Simulation summary

crystal  space group  system  experiment  method  remark  result
Ca3(BO3)2  Pnnm  -  -  r2SCAN meta-GGA  -  bulk modulus 102 GPa
Ni2V4O9  Cc  -  -  derived from Berry phases for the Born charges (r2SCAN+U)  -  maximum principal-axis Born charge Z* for V 8.65 e
Ni4TiGeO8  F-43m  -  -  Boltzmann equation in r2SCAN+U  without scattering by spins  r2SCAN+U Boltzmann-transport phonon thermal conductivity anisotropy factor (highest/lowest direction) at T = 300 K 1.00; lowest directional κ_L at 300 K (r2SCAN+U, phonon BTE) 26.38 W/m·K; r2SCAN+U direction-averaged lattice thermal conductivity κ_L at 300 K 26.38 W/m·K
LaY3S6  P21/m  -  -  G₀W₀@r2SCAN  -  N_v*K* (holes, G_0W_0) 1.4; m_h* (G0W0, lightest direction) 0.34 m_e; one-shot GW effective mass of holes in the heaviest direction 1.76 m_e; assured hole complexity factor (G0W0) 1.4; assured hole density-of-states effective mass (G0W0) 0.90 m_e
K4GeSe4  Pnma  -  K4GeSe4 (cubic): density 3.155 g/cm³ (203 K, X-ray density)  r2SCAN+rVV10  -  density 2.95 g/cm3; decomposition energy (negative if stable) 84 meV per atom; cohesive energy 3.17 eV per atom
AgCuHgSnTe4  I-4  -  -  Boltzmann equation in r2SCAN  without scattering by electrons  κ_L anisotropy (max/min) at 300 K from the r²SCAN phonon BTE 1.11; lattice thermal conductivity along the least conductive direction at 300 K (BTE, r2SCAN) 1.39 W/m·K; directionally averaged lattice contribution to the thermal conductivity at 300 K (DFT, r2SCAN) 1.5 W/m·K
Gd2GaSbO7  Imma  -  -  r2SCAN meta-GGA  -  magnetization M 0.00 Bohr magnetons per atom
TlCaZrF7  Cmcm  -  -  r2SCAN meta-GGA  -  magnetization M 0.00 Bohr magnetons per atom
Fe13Co2  C2/m  -  -  r2SCAN meta-GGA  -  density 8.07 g/cm3; decomposition energy (negative if stable) 7 meV per atom; cohesive energy 4.74 eV per atom; total density of states (TDOS) at E_F 0.67 per eV per atom
Hf3SnO8(11-1)  P1  -  -  r2SCAN+rVV10  -  surface energy per unit area 1.60 J m⁻²
zincospiroffite (Zn2Te3O8)  -  gap: HSE06, wavelength: 589, thickness: 500  -  r2SCAN with independent particles and HSE06's gap  -  difference in optical absorption threshold between polarizations 0.18 eV; α(589 nm) 0.00 per μm; photovoltaic efficiency limit for an absorber thickness of 500 nm 0.0 %; high-frequency dielectric constant ε_∞ in the independent-particle approximation 3.91; Abbe number 27.7
CsGeB3O7(010)  Pna21  -  -  r2SCAN meta-GGA  -  surface energy per unit area 0.47 J m⁻²
CaLa2Co  R3m  -  -  r2SCAN meta-GGA  -  volume per atom 34.6 A^3/atom
TmNiSi2  Cmcm  -  -  r2SCAN meta-GGA  -  volume per atom 15.6 A^3/atom
Sc2CoCuSn2  Pmc21  wavelength: 633, thickness: 10  -  r2SCAN+rVV10  -  optical reflectance for 633 nm light 50 %; negative of the ratio of the real to the imaginary part of the permittivity at 633 nm 0.00; perceptual lightness L* 75; colour coordinate a* 0.00; b* component in CIE L*a*b* color space 4; C* (CIE L*C*h) 4
NpIn3  Pm-3m  -  ordered moment 1.5 μB (for Np, 4 K, Mössbauer spectroscopy)  r2SCAN meta-GGA  -  largest atom-resolved magnetic moment 3.84 μB; saturation magnetization 0.00 T; magnitude of the spin polarization at the Fermi level 0.00 %
Al6C3N2  R-3m  -  density 3.076 g/cm³ (X-ray density, X-ray diffraction)  r2SCAN meta-GGA  -  density 3.15 g/cm3; decomposition energy (negative if stable) 58 meV per atom; cohesive energy 5.58 eV per atom
CaAg10Al2(101)  Fmmm  -  -  r2SCAN meta-GGA  -  workfunction 3.95 eV
Si2Se  P21212  -  -  r2SCAN+rVV10  -  magnetization M 0.00 Bohr magnetons per atom
Cu2ZnSiSeS3  Cm  -  -  r2SCAN meta-GGA  -  volume per atom 18.6 A^3/atom
CuMnO2  C2/m  -  density 5.49 g/cm³ (crednerite, calculated from cell)  r2SCAN+U  -  density 5.39 g/cm3; decomposition energy (negative if stable) -27 meV per atom
chalcopyrite ZnSiAs2  I-42d  -  -  ensemble Monte Carlo (on r2SCAN's valleys corrected by HSE06)  -  electron drift velocity v_d at E = 100 kV/cm 0.77 10⁷ cm/s
CsRbSe5  P212121  -  -  r2SCAN+rVV10  -  magnetization M 0.00 Bohr magnetons per atom
Ag2SnTe2S(100)  Cmc21  -  -  r2SCAN meta-GGA  -  surface energy per unit area 0.11 J m⁻²
Mg2In2Se5  P-3m1  -  -  rev-vdW-DF2  -  magnetization M 0.00 Bohr magnetons per atom
Mo2Si4O7(PO4)4  P-1  -  -  r2SCAN+U  -  rigidity modulus 30 GPa; E-modulus 68 GPa
Cs3Au3P2  R-3m  -  -  PBEsol, with HSE06's band energies  -  relative contribution of acoustic modes to the resistivity of holes, to the nearest 5% 5 %; τ_m (holes) 4 fs; μ_h along c (tetragonal, trigonal or hexagonal) 9 cm²/(V s); hole mobility μ_h along the most favorable axis, calculated with full matrix elements 9 cm²/(V s); absolute value of the Seebeck coefficient S at p = 10¹⁸ cm⁻³ (p-type, same model) 550 μV/K; hole density-of-states effective mass (HSE06 bands) 2.07 m_e
CaIn2P2  P63/mmc  -  -  r2SCAN+rVV10  -  bulk modulus 62 GPa
FeCo5Al4  R-3m  -  -  r2SCAN, from the optical spectrum  -  intraband plasma frequency 3.05 eV
MgFe(CO3)2  R-3  -  -  r2SCAN+U  -  volume per atom 9.5 A^3/atom
KLi2As  Pmmn  -  -  r2SCAN meta-GGA  -  volume per atom 23.3 A^3/atom
Bi2FeGaO6  R3  temperature: 300  -  r2SCAN+U  -  four-phonon contribution to the total scattering rate of heat-carrying phonons at 300 K (BTE, r2SCAN+U) 13.4 %; mean free path at which the normalized cumulative κ_ph reaches 0.5 at 300 K in r²SCAN+U BTE calculations 41.5 nm